First-principles data

Calculations on Pd₃Ca₂SrO₆ (#65) with r²SCAN (remark: doubtful: it includes the strain energy of another functional's geometry) yield a heat of formation of -1.80 eV per atom.

With PBE+D3(BJ), we obtain for Ga₄N₃P (#187) a heat of formation of 0.34 eV per atom.

With PBEsol, we obtain for MgPtY (#189) a heat of formation of -0.92 eV per atom.

Calculations on InScZrC (#187) with LAK (remark: doubtful: it includes the strain energy of another functional's geometry) yield a heat of formation of -0.69 eV per atom.

With BLYP, we obtain for RhO₂ (#136) a heat of formation of -0.92 eV per atom. Measurements on RhO2 (P42/mnm) find a formation enthalpy of -245 kJ/mol (extrapolated from measurements at 850 to 1,050 K, at 298 K, from a solid-state electrochemical cell's emf).

With PBEsol, we obtain for LaLiCs₂F₆ (#225) a heat of formation of -3.30 eV per atom.

Calculations on AlScCO (#166) with r²SCAN yield a heat of formation of -1.97 eV per atom.

Calculations on SnRuBa₂O₆ (#123) with r²SCAN (remark: doubtful: it includes the strain energy of another functional's geometry) yield a heat of formation of -2.22 eV per atom.

With r²SCAN, we obtain for AuMnSb (#129) (remark: doubtful: it includes the strain energy of another functional's geometry) a heat of formation of 0.13 eV per atom.

Calculations on CuAl₂ (#12) with LDA yield a heat of formation of -0.09 eV per atom. Experimentally, CuAl2 (θ, I4/mcm) has a formation enthalpy of -40.2 kJ/mol.

Calculations on Ni₆PtFe (#123) with PBE (remark: doubtful: it includes the strain energy of another functional's geometry) yield a heat of formation of -0.05 eV per atom.

Calculations on cubic TaC with PET-MAD-S 1.6 (machine-learned potential) yield a heat of formation of -0.73 eV per atom. In experiments on TaC (Fm-3m), the formation enthalpy is -0.742 eV/atom (NaCl type, 298 K).

Calculations on NaHSn₂O₅ (#8) with PBE yield a heat of formation of -1.37 eV per atom.

With PET-OMat-S (machine-learned potential), we obtain for TaTiC₂ (#74) a heat of formation of -0.82 eV per atom.

Calculations on ReMoS₃Se (#156) with TPSS (remark: doubtful: it includes the strain energy of another functional's geometry) yield a heat of formation of -0.49 eV per atom.

Calculations on Cs₅Cl₄I (#123) with r²SCAN (remark: doubtful: it includes the strain energy of another functional's geometry) yield a heat of formation of -2.06 eV per atom.

With SCAN, we obtain for beta-CrPO₄ (remark: not the ground state; doubtful: it includes the strain energy of another functional's geometry) a heat of formation of -2.55 eV per atom.

Calculations on GaAgCoSb (#31) with PET-OMat-S (machine-learned potential) yield a heat of formation of 0.06 eV per atom.

With LDA, we obtain for Zr₂Si₃C₄Ge (#160) a heat of formation of -0.05 eV per atom.

With PBE+D3(BJ), we obtain for Al₂Ga₃N₂As₃ (#160) (remark: doubtful: it includes the strain energy of another functional's geometry) a heat of formation of -0.20 eV per atom.

With MACE-MPA-0 (machine-learned potential), we obtain for HfZr3Se8 (P-4m2) a heat of formation of -1.05 eV per atom.

Calculations on V₄GeSi₇ (#5) with PET-OMat-S (machine-learned potential) yield a heat of formation of -0.43 eV per atom.

With LDA, we obtain for AlYSc₂N₄ (#8) (remark: doubtful: it includes the strain energy of another functional's geometry) a heat of formation of -2.16 eV per atom.

With WC, we obtain for MoSi3C4 (Cm) (remark: doubtful: it includes the strain energy of another functional's geometry) a heat of formation of 0.11 eV per atom.

Calculations on SnIn₂ZnO₆ (#187) with PBE yield a heat of formation of -1.37 eV per atom.

With PBE, we obtain for GaInPAs (#160) a heat of formation of -0.27 eV per atom.

With LDA, we obtain for CoLi₆Sb₂ (#189) (remark: doubtful: it includes the strain energy of another functional's geometry) a heat of formation of -0.14 eV per atom.

Calculations on Fe3OF5 (C2/m) with PBE+U yield a heat of formation of -2.43 eV per atom.

With rVV10, we obtain for ReMo₃S₆Se₂ (#8) a heat of formation of -0.73 eV per atom.

Calculations on CdSe (#186) with PBE (remark: doubtful: it includes the strain energy of another functional's geometry) yield a heat of formation of -0.61 eV per atom. In the lab, CdSe (α (hexagonal), P63mc) shows a formation enthalpy of -136 kJ/mol (298 K).

Calculations on TeMoO₆ (#127) with PBEsol yield a heat of formation of -1.42 eV per atom.

Calculations on ScGe2TaO8 (I-4) with LDA (remark: doubtful: it includes the strain energy of another functional's geometry) yield a heat of formation of -2.90 eV per atom.